Q: What does HSE06 hybrid DFT give for Hf2ZrTiO8 [#35] (ε_biax = -2.4% in the (001) plane)?
A: The computed lowest direct bandgap is 4.420 eV, the energy relative to the unstrained structure is 17.09 meV per atom and the average in-plane stress (tensile positive) is -9.737 GPa.

Task: estimate the r2SCAN meta-GGA result for CdZn3S3Te [#156].
Answer: volume 23.0 Å³ per atom

Q: What does r2SCAN+D3(BJ) give for ZrSe2Br2 [C2/m]?
A: The volume is 27.6 Å³ per atom.

Q: What does DFT (PBEsol) give for CuAt [#216]?
A: The formation energy from the elements is -0.07 eV/atom.

Q: What does HSE06 hybrid DFT give for PtAl4 [#139] (remark: doubtful: it includes the strain energy of another functional's geometry)?
A: The formation energy from the elements is -0.45 eV/atom.

Task: estimate the DFT (PBEsol) result for SrPdAg4 [#187].
Answer: lowest optical phonon frequency at Γ (imaginary shown as negative) 58.38 cm⁻¹

Task: estimate the r2SCAN meta-GGA result for CdInPSe [#160] (ε_[0001] = -4.5%, uniaxial).
Answer: a-axis length 4.284 Å, unit-cell parameter c 20.11 Å, mass density 5.255 g/cm³, mean nearest-neighbor separation 2.547 Å, minimum first-shell coordination distance d_min of P 2.507 Å and maximum first-shell P–neighbour separation r_max 2.558 Å

Task: estimate the r2SCAN meta-GGA result for CrFeCoSi [#216] (remark: doubtful).
Answer: a-axis length 5.650 Å, mass density 7.177 g/cm³ and mean nearest-neighbor separation 2.446 Å

Q: What does r2SCAN meta-GGA give for NaCrTiS4 [#8] (at p = 5 GPa)?
A: The largest local magnetic moment (spin contribution) is 2.754 μB.

Q: What does HSE06 hybrid DFT give for Hf3Ni2Cu [#123]?
A: The computed band-gap energy is 0.00 eV.

When unstrained GaN (P63mc) is measured, the highest zone-centre phonon is 692 cm⁻¹ (300 K, inelastic x-ray scattering).
Q: What does DFT (PBEsol) give for wurtzite GaN ((10-10) biaxial strain, ε∥ = +3%, ε⊥ = 0) (remark: without LO-TO splitting)?
A: The highest phonon wavenumber at q = 0 (without LO–TO splitting) is 621 cm⁻¹.

Task: estimate the PET-OMAD-S (machine-learned potential) result for In2SSe2 [#44] (remark: without LO-TO splitting).
Answer: highest phonon wavenumber at q = 0 (without LO–TO splitting) 332 cm⁻¹